DFT results

r²SCAN+rVV10 run on tetragonal NiCoS2 (nickel cobalt sulfide) in No. 115, +1.5% strain applied along the [100] axis finished: total magnetic moment per atom = 0.0 μB/atom
PBEsol+SOC run on tetragonal Cs2MoOF5 in No. 107 finished: total magnetic moment per atom = 0.1 μB/atom
hybrid DFT (HSE06) run on tetragonal PtNi4 intermetallic in No. 87, -4.5% strain along [110], no Poisson relaxation finished: total magnetic moment per atom = 0.8 μB/atom
HSE12s run on orthorhombic YTiAg4 intermetallic in No. 65, lattice parameters set to YScAg4 values (remark: doubtful: the cells may be in different spin or electronic states, so their differences needn't come from the stated change) finished: total magnetic moment per atom = 0.3 μB/atom
r²SCAN+SOC run on cubic Ta2WCo intermetallic in No. 225 finished: total magnetic moment per atom = 0.3 μB/atom
DFT (PBEsol) run on cubic TaTiFe4 intermetallic in No. 216, lattice parameters set to HfTiFe4 values finished: total magnetic moment per atom = 0.9 μB/atom
MS1 run on NiF3 in Pm-3m finished: total magnetic moment per atom = 0.2 μB/atom
DFT (PBEsol) run on tetragonal HfTiMoCo intermetallic in No. 99, lattice parameters set to HfTiMoPt values finished: total magnetic moment per atom = 0.1 μB/atom
optPBE-vdW run on rhombohedral RbCrF6 (rubidium chromium fluoride) in No. 148, ε_biax = -3.6% in the (0001) plane finished: total magnetic moment per atom = 0.1 μB/atom
r²SCAN+rVV10 run on hexagonal Ni2Co3Pd intermetallic in No. 187, ε_biax = -1% in the (11-20) plane finished: total magnetic moment per atom = 1.2 μB/atom
HSEsol run on MoTeS4 in P2/m finished: total magnetic moment per atom = 0.3 μB/atom
SCAN+rVV10 run on CaCrMnP2 in I-4m2, -3% biaxial strain in the (100) plane finished: total magnetic moment per atom = 0.7 μB/atom
DFT (r2SCAN) run on karelianite (V2O3), ε_biax = -3.6% in the (10-10) plane finished: total magnetic moment per atom = 0.8 μB/atom
DFT (r2SCAN) run on Fe2Co3Ni in P4mm finished: total magnetic moment per atom = 1.9 μB/atom
r²SCAN+rVV10 run on cubic perovskite SrFeO3 in Pm-3m, -1.5% biaxial strain in the (110) plane finished: total magnetic moment per atom = 0.8 μB/atom; vs experiment: unstrained SrFeO3 (Pm-3m): saturation moment per atom = 0.7 μB (in a saturating field, 4 K, pulsed-field magnetization along [111])
DFT (r2SCAN) run on tetragonal ScRhFeCd intermetallic in No. 119 (remark: doubtful: it relaxed to a cell whose proportions differ from the given one's by over 8%) finished: total magnetic moment per atom = 0.6 μB/atom
DFT (PBEsol) run on orthorhombic FeB (iron boride) in No. 63, under +4.5% shear between [100] and [001] finished: total magnetic moment per atom = 0.6 μB/atom; vs experiment: unstrained FeB (Pnma): saturation moment per atom = 0.549 μB (powder, magnetometry)
DFT (r2SCAN) run on trigonal W2VSe4Te2 in No. 156 finished: total magnetic moment per atom = 0.1 μB/atom
DFT (PBEsol) run on CsCl-type CoSi in No. 221, ε_biax = -0.75% in the (001) plane finished: total magnetic moment per atom = 0.2 μB/atom
LAK run on cubic HfVF6 (hafnium vanadium fluoride) in No. 225 finished: total magnetic moment per atom = 0.4 μB/atom
hybrid DFT (HSE06) run on monoclinic CoPt2Ni intermetallic in No. 12 finished: total magnetic moment per atom = 0.8 μB/atom
DFT (r2SCAN) run on cubic Fe3Si (iron silicide) in No. 225 finished: total magnetic moment per atom = 1.7 μB/atom; vs experiment: saturation moment per atom = 1.27 μB (D0_3, 6.5 K, bulk, prepared at 800 C)
DFT (PBEsol) run on orthorhombic FeCo2PtB2 (iron cobalt platinum boride) in No. 42 finished: total magnetic moment per atom = 0.7 μB/atom
GAM run on Co2Al2PbSi in Imma finished: total magnetic moment per atom = 0.2 μB/atom
BEEF-vdW run on tetragonal CoNiCu intermetallic in No. 99 finished: total magnetic moment per atom = 0.7 μB/atom
BLYP run on orthorhombic IrPdO4 (iridium palladium oxide) in No. 65, ε_biax = +1.5% in the (001) plane finished: total magnetic moment per atom = 0.0 μB/atom
DFT (PBEsol) run on tetragonal TiMnAl2 intermetallic in No. 123 finished: total magnetic moment per atom = 0.6 μB/atom
DFT (PBEsol) run on tetragonal TbZnSn2 intermetallic in No. 129 finished: total magnetic moment per atom = 1.5 μB/atom
rev-vdW-DF2 run on tetragonal CaFe2Al3 intermetallic in No. 123 finished: total magnetic moment per atom = 0.2 μB/atom
hybrid DFT (HSE06) run on HfMnAu4 in C2/m, +3% shear strain between [010] and [100] finished: total magnetic moment per atom = 0.8 μB/atom
hybrid DFT (HSE06) run on cubic Co5Al3 intermetallic in No. 229 finished: total magnetic moment per atom = 0.9 μB/atom
DFT (PBEsol) run on orthorhombic Sc3Rh3FeCo2Cd3 in No. 44 finished: total magnetic moment per atom = 0.2 μB/atom